Computed values

C$_{10}$H$_4$Bi$_2$S$_2$ in No. 14, -1% biaxial strain in the (001) plane by PBEsol+D3(BJ) -> calculated band-gap energy 0.00 eV
BaAu$_2$ in No. 65 by r²SCAN -> average volume per atom 28.4 Å³ per atom; vs measured: BaAu2 (P6/mmm): volume 27.44 Å³/atom (diffraction)
TaV4W5 in P4/mmm by PET-MAD-S 1.6 (machine-learned potential) -> stiffness matrix element C44 67.64 GPa, ν$_H$ 0.339, longitudinal sound velocity v$_l$ (polycrystalline) 4.622 km/s, transverse sound velocity v$_t$ of the polycrystalline aggregate 2.281 km/s, Debye temperature (elastic) 308.7 K
SrCa$_2$MoN$_4$ in No. 31 by r²SCAN (remark: doubtful) -> CBM effective mass 1.39 mₑ